Calculated properties

r2SCAN0 gives LuAg₂ in I4/mmm, No. 139 a lattice constant a of 3.635 Å and a c-axis lattice parameter of 9.172 Å. Experiment gives LuAg2 (I4/mmm) a = 3.628, c = 9.113 Å (MoSi2 type).
OFR2 gives CuSCN in Pbca a lattice constant a of 6.523 Å, a cell length b of 10.942 Å and a c-axis lattice parameter of 7.112 Å. Measurements on it find a = 6.662, b = 10.994, c = 7.224 Å (diffraction, on the paper's own axes).
vdW-DF2 gives BaSnS₂ in P2₁/c, No. 14 (remark: it relaxed far from the starting structure) a lattice constant a of 6.355 Å, a cell length b of 12.878 Å, a c-axis lattice parameter of 6.454 Å and a crystallographic angle β of 92.56 °. As measured, it has a = 6.092, b = 12.162, c = 6.246 Å (monoclinic, P21/c setting, powder XRD, on the paper's own axes).
r2SCAN+D4 predicts that CsCl-type nickel titanium has a lattice constant a of 2.982 Å. In experiments on TiNi (Pm-3m), a = 3.015 Å.
HSE06 predicts that delafossite copper indium oxide in R-3m, No. 166 has a lattice constant a of 3.310 Å and a c-axis lattice parameter of 17.341 Å. Measurements on it find a = 3.292, c = 17.388 Å (delafossite).
PBE+D3 predicts that L21 Rh₂CuSn has a lattice constant a of 6.142 Å. When it is measured, a = 6.146 Å (L21 Heusler, powder, 298 K).
r²SCAN predicts that NaOsO3 in Pnma has a lattice constant a of 5.376 Å, a cell length b of 7.562 Å and a c-axis lattice parameter of 5.314 Å. In the lab, it shows a = 5.383, b = 7.576, c = 5.324 Å (powder, X-ray diffraction at ambient conditions, on the paper's own axes).
r²SCAN predicts that Sr(OH)2 in Pnma has a lattice constant a of 9.833 Å, a cell length b of 3.915 Å and a c-axis lattice parameter of 6.041 Å.
PBE0 predicts that NZP-type RbTi₂(PO₄)₃ has a lattice constant a of 8.337 Å and a c-axis lattice parameter of 23.543 Å. Experimentally, it has a = 8.29, c = 23.53 Å (295 K, diffraction).
optB88-vdW predicts that orthorhombic lanthanum gallate in Pnma, No. 62 has a lattice constant a of 5.554 Å, a cell length b of 7.851 Å and a c-axis lattice parameter of 5.553 Å. As measured, it has a = 5.486, b = 7.764, c = 5.514 Å (diffraction, on the paper's own axes).
r2SCANh gives SbAs (antimony arsenide) in R3m, No. 160 a lattice constant a of 4.037 Å and a c-axis lattice parameter of 11.341 Å. Experiment gives it a = 4.066, c = 10.889 Å (single crystal, 295 K, single-crystal X-ray diffraction).
HSE06 gives B2 LuIr a lattice constant a of 3.343 Å. As measured, it has a = 3.33 Å (CsCl type).
revPBE+D3 predicts that zeta-Fe2N-type divanadium carbide has a lattice constant a of 4.466 Å, a cell length b of 5.653 Å and a c-axis lattice parameter of 4.945 Å. When it is measured, a = 4.57, b = 5.742, c = 5.026 Å (diffraction, on the paper's own axes).
revPBE predicts that Cs₂CdSn₃Se₈ in P2₁2₁2₁, No. 19 (remark: it relaxed far from the starting structure) has a lattice constant a of 8.328 Å, a cell length b of 15.025 Å and a c-axis lattice parameter of 19.381 Å. Experimentally, it has a = 7.934, b = 12.734, c = 18.539 Å (293 K, diffraction, on the paper's own axes).
r2SCANh predicts that Fe2BP3O12 in P63/m has a lattice constant a of 8.025 Å and a c-axis lattice parameter of 7.410 Å. Experimentally, it has a = 8.031, c = 7.409 Å (293 K, diffraction).
optB88-vdW gives AgGaTe₂ (silver gallium telluride) in I-42d, No. 122 a lattice constant a of 6.402 Å and a c-axis lattice parameter of 12.272 Å. Experiment gives AgGaTe2 (I-42d) a = 6.301, c = 11.96 Å (chalcopyrite, 298 K).